compound & space group & system & functional & remark & atomic volume [Å³/atom] & experimental value \\
\hline
Ni4Sn3Si & No. 6 & -1.5% biaxial strain in the (010) plane & MACE-MPA-0 (machine-learned potential) & - & 15.6 & - \\
Mg2ScTaO6 & P4/mmm & - & PBEsol & - & 12.4 & - \\
SrYIr4C4 & No. 22 & at 2 GPa & PET-MAD-S 1.6 (machine-learned potential) & - & 14.2 & - \\
In2ZnGe & No. 63 & - & SevenNet-0 (machine-learned potential) & doubtful: it relaxed to a cell whose proportions differ from the given one's by over 8% & 23.6 & - \\
L12 ScAl3 & - & +1.5% biaxial strain in the (001) plane & LDA & - & 16.7 & - \\
ScNbS4 & No. 119 & at 3 GPa & PBE & - & 20.8 & - \\
Ga2Al2P3As & Pm & +3.6% uniaxial strain along [100] & GFN1-xTB (tight binding) & - & 22.5 & - \\
CoNi2Cu2 & No. 160 & +0.75% biaxial strain in the (0001) plane & MACE-MPA-0 (machine-learned potential) & - & 11.4 & - \\
Ca2PH & No. 187 & at 6 GPa & r2SCAN & - & 23.8 & - \\
SnGe3 & No. 156 & - & LDA & - & 25.0 & - \\
HInO2 & No. 31 & - & PET-OMat-S (machine-learned potential) & - & 10.4 & volume = 9.80 Å³/atom (diffraction) \\
HfTi3Si2Ge2 & No. 6 & at 3 GPa & PBEsol & - & 15.4 & - \\